compound  space group  case  lab value  theory  remark  result
tetragonal Cd2SrGe2  I4/mmm  -  -  PBEsol+D3(BJ)  -  DOS within ~0.2 eV of EF 0.404 states/eV per atom
RuB4  Pnnm  -  -  WC  -  DOS within ~0.2 eV of EF 0.241 states/eV per atom
cubic SnAuLi2  F-43m  biaxially strained by +2.4% in the (111) plane  -  GGA-PBEsol  -  DOS within ~0.2 eV of EF 0.259 states/eV per atom; average Fermi velocity 10.23 10⁵ m/s; strain energy 8.446 meV/atom; mean in-plane stress (negative in compression) 3.448 GPa
monoclinic ordered In2S1.5Te1.5  C2/m  -  -  GGA-PBE  -  DOS within ~0.2 eV of EF 0.171 states/eV per atom
ReWSe4  -  2D sheet, in-plane εxx = εyy = +1.2%  -  DFT-LDA  -  DOS within ~0.2 eV of EF 0.373 states/eV per atom
hexagonal CrLaGe3  P63/mmc  -  ordered moment = 1.22 μB (hexagonal BaNiO3-type, for Cr, neutron diffraction)  GGA-PBE  -  DOS within ~0.2 eV of EF 0.384 states/eV per atom; spin polarisation in the vicinity of the Fermi level -47.80 %; largest atomic spin magnetic moment 1.467 μB
Heusler Co2MnSi  Fm-3m  -  -  DFT-LDA  -  DOS within ~0.2 eV of EF 0.423 states/eV per atom; average Fermi velocity 3.922 10⁵ m/s; spin polarisation in the vicinity of the Fermi level 40.82 %; G_VRH 119.4 GPa; Young's modulus (Voigt–Reuss–Hill average) 310.9 GPa; elastic stiffness constant C11 362.1 GPa
rhombohedral CoMnZr2Se2  R3m  biaxially strained by -3% in the (0001) plane, cell otherwise fixed  -  DFT-LDA  -  DOS within ~0.2 eV of EF 0.026 states/eV per atom
rhombohedral Cr2GaCuSe6  R3  +1% [0001] uniaxial strain  -  GGA-PBE  -  DOS within ~0.2 eV of EF 0.338 states/eV per atom; spin polarisation in the vicinity of the Fermi level 53.59 %; largest atomic spin magnetic moment 2.759 μB
trigonal NbHf2O6  P-3m1  -  -  TPSS  -  DOS within ~0.2 eV of EF 0.682 states/eV per atom
TiNbSi2  Pmmm  +1.5% uniaxial strain along [010]  -  GGA-PBEsol  -  DOS within ~0.2 eV of EF 0.588 states/eV per atom; average Fermi velocity 4.587 10⁵ m/s
orthorhombic Zr2HfMg  Pmm2  at 8 GPa  -  GGA-PBE  -  DOS within ~0.2 eV of EF 1.034 states/eV per atom; average Fermi velocity 2.212 10⁵ m/s
orthorhombic ordered Hf0.5Ti0.5Si  Cmmm  -  -  GGA-PBE  -  DOS within ~0.2 eV of EF 0.530 states/eV per atom
orthorhombic Ti4CN3  Cmmm  biaxially strained by +1% in the (001) plane  -  r²SCAN  -  DOS within ~0.2 eV of EF 0.358 states/eV per atom; strain energy 3.469 meV/atom; mean in-plane stress (negative in compression) 5.969 GPa
tetragonal AlVN  P4/nmm  -  -  BLYP  -  DOS within ~0.2 eV of EF 0.578 states/eV per atom
Ta2PdS4Se2  -  2D sheet, in-plane εxx = εyy = +0.5%  -  GGA-PBE  -  DOS within ~0.2 eV of EF 0.134 states/eV per atom; strain energy 0.429 meV/atom; mean in-plane 2D stress (positive = tensile) 0.562 N/m
Mn4InAlC2  P-6m2  on the lattice of Ti4InAlC2  -  GGA-PBE  -  DOS within ~0.2 eV of EF 0.477 states/eV per atom; spin polarisation in the vicinity of the Fermi level -30.33 %; largest atomic spin magnetic moment 2.594 μB
ScVC2  R-3m  -0.75% biaxial strain in the (0001) plane  -  DFT-LDA  -  DOS within ~0.2 eV of EF 0.213 states/eV per atom; average Fermi velocity 4.107 10⁵ m/s; strain energy 1.774 meV/atom; mean in-plane stress (negative in compression) -3.676 GPa
tetragonal CuIr  P4/mmm  at the lattice parameters of NiCu  -  GGA-PBE  -  DOS within ~0.2 eV of EF 1.115 states/eV per atom; average Fermi velocity 4.483 10⁵ m/s
orthorhombic TaTiC2  Pmmn  +2.4% [100] uniaxial strain  -  GGA-PBEsol  -  DOS within ~0.2 eV of EF 0.298 states/eV per atom; strain energy 9.599 meV/atom; σ (uniaxial, tension positive) 11.94 GPa
orthorhombic Ta2SrNaO6  Cmmm  -  -  GGA-PBEsol  -  DOS within ~0.2 eV of EF 0.171 states/eV per atom
trigonal Nb2Te  P-3m1  -  -  GGA-PBE  -  DOS within ~0.2 eV of EF 0.982 states/eV per atom
trigonal VNbTaN3  P3m1  biaxially strained by +3.6% in the (0001) plane, cell otherwise fixed  -  GGA-PBE  doubtful  DOS within ~0.2 eV of EF 0.156 states/eV per atom
trigonal WHfCN  P3m1  -  -  rev-vdW-DF2  -  DOS within ~0.2 eV of EF 0.342 states/eV per atom; average Fermi velocity 4.107 10⁵ m/s
tetragonal GaCu2N2I  I-4m2  at the lattice parameters of Cu2AlN2I  -  WC  -  DOS within ~0.2 eV of EF 0.439 states/eV per atom
monoclinic PtTaSe2Te2  P2/m  -  -  DFT-LDA  -  DOS within ~0.2 eV of EF 0.600 states/eV per atom
W2CuAl5  P4/mmm  +1.6% uniaxial strain along [100]  -  r²SCAN  -  DOS within ~0.2 eV of EF 0.096 states/eV per atom; strain energy 1.997 meV/atom; σ (uniaxial, tension positive) 3.054 GPa
tetragonal CuNiCoMo  I-4m2  +0.75% [110]/[001] shear strain  -  DFT-LDA  -  DOS within ~0.2 eV of EF 0.804 states/eV per atom; average Fermi velocity 2.768 10⁵ m/s
tetragonal CuMgPI  P4/mmm  at the lattice parameters of MgCuPBr  -  GGA-PBE  -  DOS within ~0.2 eV of EF 0.552 states/eV per atom; average Fermi velocity 4.582 10⁵ m/s
MgCu2-type Al2Dy  -  -  ordered moment = 9.1 μB (for Dy, neutron diffraction)  r²SCAN  -  DOS within ~0.2 eV of EF 2.006 states/eV per atom; spin polarisation in the vicinity of the Fermi level -70.73 %; largest atomic spin magnetic moment 4.803 μB
rhombohedral TiSSe  R3m  at the lattice parameters of MoSSe  -  DFT-LDA  -  DOS within ~0.2 eV of EF 0.477 states/eV per atom; average Fermi velocity 2.153 10⁵ m/s
rhombohedral Nb2LiNaSe6  R32  at 6 GPa  -  GGA-PBE  doubtful  DOS within ~0.2 eV of EF 0.187 states/eV per atom